{"compound": "monoclinic ordered InAs0.75Sb0.25", "space_group": "Cm", "system": "+2% equibiaxial strain in (001)", "method": "PET-OMat-S (machine-learned potential)", "mean atomic volume [Å³/atom]": 32.1}
{"compound": "Sn2PtSe6", "space_group": "P-3m1", "system": "+2.4% uniaxial strain along [11-20], other dimensions held", "method": "PET-MAD-S 1.6+D3(BJ) (machine-learned potential)", "strain energy E_s [meV atom⁻¹]": 5.096, "uniaxial stress (+ tensile, − compressive) [GPa]": 2.730}
{"compound": "triclinic TiSi2GeO8", "space_group": "P-1", "method": "DFT (PBEsol)", "remark": "without LO-TO splitting", "highest optical phonon frequency at Γ [1/cm]": 856}
{"compound": "tetragonal PbRu2SnO6", "space_group": "P4/mmm", "system": "under 4 GPa", "method": "DFT-LDA", "density of states N(E) averaged over approximately E_F ± 0.2 eV [states/eV per atom]": 0.933}
{"compound": "trigonal Fe2Co5Pt3", "space_group": "P3m1", "method": "PW91", "remark": "doubtful: it includes the strain energy of another functional's geometry", "heat of formation [eV/atom]": 0.10}
{"compound": "cubic KBr", "space_group": "Fm-3m", "system": "at the lattice parameters of KCl", "method": "DFT (PBEsol)", "average ε_∞": 2.811, "directionally averaged long-wavelength refractive index": 1.677, "signed birefringence (n_ε − n_ω)": 0.000, "experiment": "unstrained KBr (Fm-3m): refractive index 1.56 (at 587.6 nm, 295 K); unstrained KBr (NaCl structure, Fm-3m): electronic permittivity 2.36 (290 K)"}
{"compound": "ordered ZrMoTe1.5Se2.5", "system": "two-dimensional crystal", "method": "PW91", "density of states N(E) averaged over approximately E_F ± 0.2 eV [states/eV per atom]": 0.758}
{"compound": "monoclinic ordered Cd0.5Zn0.5Cl2", "space_group": "C2/m", "method": "PBE+D3(BJ)", "heat of formation [eV/atom]": -1.19}
{"compound": "rhombohedral ordered Sc0.5Ga0.5N", "space_group": "R-3m", "system": "-1% equibiaxial strain in (0001)", "method": "DFT (PBEsol)", "mean atomic volume [Å³/atom]": 10.1}
{"compound": "monoclinic Cu7Zn", "space_group": "P2/m", "system": "+1.6% equibiaxial strain in (001)", "method": "GFN1-xTB (tight binding)", "mean atomic volume [Å³/atom]": 14.8}
{"compound": "rhombohedral La2PtPdBi2", "space_group": "R3m", "method": "DFT (PBE)", "mean atomic volume [Å³/atom]": 28.5}
{"compound": "Na3Hg", "space_group": "Fm-3m", "method": "PET-OMat-S (machine-learned potential)", "mean atomic volume [Å³/atom]": 29.6}
{"compound": "trigonal GaBAsSb", "space_group": "P3m1", "method": "r2SCAN meta-GGA", "remark": "doubtful: it includes the strain energy of another functional's geometry", "heat of formation [eV/atom]": 0.24}
{"compound": "orthorhombic PtRuGeSi", "space_group": "Pmn21", "method": "DFT (PBE)", "mean atomic volume [Å³/atom]": 15.1}
{"compound": "rhombohedral Mn2FeCuSb2", "space_group": "R3m", "method": "DFT-LDA", "remark": "doubtful: it includes the strain energy of another functional's geometry", "heat of formation [eV/atom]": 0.22}
{"compound": "cubic Sr2ScReO6", "space_group": "Fm-3m", "system": "(001) in-plane biaxial strain of +2.25%, no out-of-plane cell relaxation", "method": "DFT (PBEsol)", "remark": "doubtful", "spin polarisation near the Fermi level [%]": 27.40, "maximum spin magnetic moment on a single atom [μB]": 0.550}
{"compound": "monoclinic Co5Pd3", "space_group": "Pm", "system": "+1% equibiaxial strain in (100)", "method": "MEAM (force field)", "mean atomic volume [Å³/atom]": 12.7}
{"compound": "trigonal GaBP2", "space_group": "P3m1", "system": "+2% uniaxial deformation along [0001]", "method": "revPBE", "strain energy E_s [meV atom⁻¹]": 5.318, "uniaxial stress (+ tensile, − compressive) [GPa]": 5.140}
{"compound": "trigonal ZrGeSi2O8", "space_group": "P3m1", "method": "r²SCAN+rVV10", "m_e* [mₑ]": 0.70}
{"compound": "hexagonal CdS", "space_group": "P63mc", "method": "DFT (PBEsol)", "mean atomic volume [Å³/atom]": 24.8, "experiment": "CdS (F-43m): volume 24.81 Å³/atom (diffraction)"}
{"compound": "fcc Au", "method": "DFT (PBEsol)", "density of states N(E) averaged over approximately E_F ± 0.2 eV [states/eV per atom]": 0.284, "mean carrier speed at the Fermi energy [10⁵ m/s]": 13.37, "melting temperature [K]": 1084, "experiment": "melting point 1063 °C, or 1336 K (bulk)"}
{"compound": "trigonal ordered MoS0.5Se1.5", "space_group": "P3m1", "method": "PBE+D3(BJ)", "m_e* [mₑ]": 0.55}
{"compound": "tetragonal CrFeHgZn", "space_group": "P4mm", "system": "under 6 GPa", "method": "DFT (PBEsol)", "remark": "not the ground state", "calculated band gap [eV]": 0.00}
{"compound": "trigonal ordered InSe0.75S0.25", "space_group": "P3m1", "method": "DFT-LDA", "m_e* [mₑ]": 0.07}